First-principles data

According to r2SCAN, Sn4Co5Zr18 [Pm] has a total spin mag. moment incl. SO coupling of 3.25 μB per formula unit.
At the r2SCAN level, Ir3TaMg2 [Cmmm] shows an average volume per atom of 15.2 Å³/atom.
At the r2SCAN level, Pt2Pd4La [I4/mmm] shows a calculated band gap including spin-orbit coupling of 0.00 eV.
At the r2SCAN level, Al2ZnAu4Sc [R-3m] shows a plasma frequency of 5.69 eV, an rms Fermi velocity ⟨v_F²⟩^(1/2) of 7.34 ×10⁵ m/s, a figure of merit ρ0λ of 11.8 ×10⁻¹⁶ Ω m², a lowest free-carrier plasma energy of 5.57 eV, a ħω_p (max) of 5.76 eV and a ρ × λ (best axis) of 11.6 ×10⁻¹⁶ Ω m².
At the r2SCAN level, Rh2MoB4 [Immm] shows a N_4d(EF) of Mo in states/(eV·Mo atom) of 0.59, a N_4d(EF) of Rh in states/(eV·Rh atom) of 0.34 and a N_2p(EF) of B in states/(eV·B atom) of 0.098.
At the r²SCAN+U shifted to the HSE06 gap level, PdCoY2O6 [P2_1/c] shows a refractive index n at 9° from [100] (λ = 589 nm) of 2.90, an index of refraction at 589 nm almost perpendicular to the ab-plane of 2.97 and an index of refraction along b at a wavelength of 589 nm of 3.05.
According to r2SCAN, Sr4NaF10 [C2/m] has a hole effective mass at 27° from the a axis of 3.5 m0, a m*h,b of 14 m0 and a m*h (9° off [101]) of 21 m0.
At the r2SCAN level, ordered RhGa0.5Al0.5 [P4/mmm] shows a formation energy of -0.94 eV per atom.
According to r2SCAN, BaSr4Pd2 [Ima2] has a plasma frequency of 1.80 eV, an rms Fermi velocity ⟨v_F²⟩^(1/2) of 2.86 ×10⁵ m/s, a figure of merit ρ0λ of 46.7 ×10⁻¹⁶ Ω m², a lowest free-carrier plasma energy of 1.32 eV, a ħω_p (max) of 2.46 eV and a ρ × λ (best axis) of 28.1 ×10⁻¹⁶ Ω m².
According to HSE06, SrCa6O17P4 [R-3m] has a calculated smallest direct band-gap energy Eg,dir of 5.95 eV and a calculated band gap including spin-orbit coupling of 5.95 eV.
According to r²SCAN+rVV10, C15H19NO2 [P-1] has a hole effective mass mh* at 11° from the b* axis of 5.8 m0 and a m*h (6° off [101]) of 16 m0.
At the r2SCAN level, Al2CdSeS3 [P1] shows a calculated smallest direct band-gap energy Eg,dir of 3.17 eV.
At the r2SCAN level, Na5GeP3 [P2_1/c] shows a formation energy of -0.49 eV per atom.
At the r2SCAN level, AlSc3C4 [Immm] shows a DOS(EF) of 0.22 per eV per atom.
At the r²SCAN+rVV10 level, TlHgIBr2 [P21/m] shows a formation energy of -0.62 eV per atom.
At the r²SCAN+U level, FeBPO6H2 [P3_221] shows a magnetization M of 0.36 μB/atom.
At the r2SCAN level, osmium (Os) [P6_3/mmc] shows a C_abs/V of a small sphere in water (400–700 nm) of 5.2 μm²/μm³ and a C_abs/V of a small sphere in water (700–1350 nm) of 5.9 μm²/μm³.
At the r2SCAN level, InZrIr2 [I4/mmm] shows an average Bader charge of Ir of -1.22 e, an average Bader charge of Zr of 1.79 e and an average Bader charge of In of 0.65 e.
At the r²SCAN+U level, PuScK2O6 [Fm-3m] shows a magnetization M of 0.00 μB/atom.
At the r2SCAN level, Ga2Ni6Sm3 [Im-3m] shows a Re εr at 633 nm wavelength of -15 and a dielectric loss factor ε″ at 633 nm wavelength of 27.
At the r2SCAN level, Hf3NiS6 [R-3] shows a Fermi-level density of states g(EF) in the presence of SOC of 0.30 per eV per atom and a cohesive energy Ec including the spin-orbit interaction of 5.57 eV per atom.
At the r²SCAN+U level, Ba2FeInO5 [Cmc21] shows a dNN(Fe–O) of 1.83 Å, a dNN(In–O) of 2.09 Å and a dNN(Ba–O) of 2.67 Å.
At the HSE06 level, RbGeCl5 [Imm2] shows a calculated smallest direct band-gap energy Eg,dir of 4.12 eV and a calculated band gap including spin-orbit coupling of 4.12 eV.
At the r2SCAN level, RuLiF6 [R-3] shows an E_hull of 0.0 meV atom⁻¹, a cohesive energy of 3.98 eV per atom and a calculated density of 3.74 g/cc.
According to r2SCAN, Ta3W2Ru [P4/mmm] has an average Bader charge of Ta of 0.89 e, an average Bader charge of W of -0.72 e and an average Bader charge of Ru of -1.22 e.
At the r2SCAN level, Os2EuP2 [I4/mmm] shows a plasma frequency of 3.64 eV, an rms Fermi velocity ⟨v_F²⟩^(1/2) of 4.42 ×10⁵ m/s, a figure of merit ρ0λ of 17.4 ×10⁻¹⁶ Ω m², a lowest free-carrier plasma energy of 3.52 eV, a ħω_p (max) of 3.87 eV and a ρ × λ (best axis) of 14.8 ×10⁻¹⁶ Ω m².
At the r2SCAN level, Zn9In3Ga2 [Immm] shows an imaginary dielectric function ε2 (interband only) at 0.5 eV of 231, an imaginary dielectric function ε2 (interband only) at 0.75 eV of 108, an imaginary dielectric function ε2 (interband only) at 1 eV of 60, an imaginary dielectric function ε2 (interband only) at 1.25 eV of 44, an imaginary dielectric function ε2 (interband only) at 1.5 eV of 31 and an imaginary dielectric function ε2 (interband only) at 2 eV of 16.
According to r²SCAN with spin–orbit coupling, PtSr2Br8 [C2/m] has a spin-splitting energy ΔE (VB) of 0.00 meV, a linear-in-k valence-band spin-splitting parameter of 0.00 eV Å, a conduction-electron spin splitting of 0.00 meV and a spin-splitting parameter α of the conduction band of 0.00 eV Å.
At the HSE06 level, BiY3O7 [Cmcm] shows a calculated bandgap energy of 2.88 eV.
At the r2SCAN level, Sc3In [Pmmn] shows an average volume per atom of 23.2 Å³/atom. Experiment gives Sc3In (P63/mmc) a volume of 23.13 Å³/atom (diffraction).
At the r2SCAN level, VIr2Pd [Ama2] shows a N_3d(EF) of V in states/(eV·V atom) of 0.90, a N_5d(EF) of Ir in states/(eV·Ir atom) of 0.57 and a N_4d(EF) of Pd in states/(eV·Pd atom) of 0.49.
At the r2SCAN level, GaBa3O4F [I4/mcm] shows a bulk modulus divided by modulus of rigidity of 2.10, a longitudinal elastic wave velocity (vl) of 4.72 km s⁻¹, a transverse speed of sound of 2.55 km s⁻¹, a Debye sound velocity vD of 2.85 km s⁻¹, a TD of 329 K and a minimal lattice thermal conductivity (k_min) of 0.83 W/m-K.